{"formula": "LiCu2PSe4", "sg": "I-42m", "xc": "r2SCANh", "calculated energy gap [eV]": 1.88}
{"formula": "Cs4KRb3Te4", "sg": "P-43m", "xc": "evGW@r2SCAN", "calculated energy gap [eV]": 3.67}
{"formula": "wurtzite CdSe", "sg": "P63mc", "case": "+2% uniaxial strain along [1-100]", "xc": "evGW@r2SCAN", "calculated energy gap [eV]": 1.60, "measured": "unstrained CdSe (P63mc): band gap = 1.74 eV (300 K)"}
{"formula": "Pb2SSe", "sg": "I41/amd", "xc": "SCAN", "calculated energy gap [eV]": 0.57, "measured": "PbS0.5Se0.5 (alloy, Fm-3m): band gap = 0.33 eV (300 K)"}
{"formula": "Al4Ni2TaTi", "sg": "Pmm2, No. 25", "case": "under uniaxial strain of -3% in the [001] direction, other dimensions fixed", "xc": "HSE06 hybrid DFT", "calculated energy gap [eV]": 0.00}
{"formula": "CCaO3", "sg": "Ama2, No. 40", "xc": "DD-r2SCANH", "calculated energy gap [eV]": 8.81}
{"formula": "HfPtS4", "sg": "P-3m1, No. 164", "case": "(0001) biaxial strain, ε = +1%", "xc": "TASK", "calculated energy gap [eV]": 1.45}
{"formula": "chalcopyrite ZnGeSb2", "sg": "I-42d", "case": "-3% biaxial strain in the (001) plane", "xc": "revPBE0", "calculated energy gap [eV]": 1.06}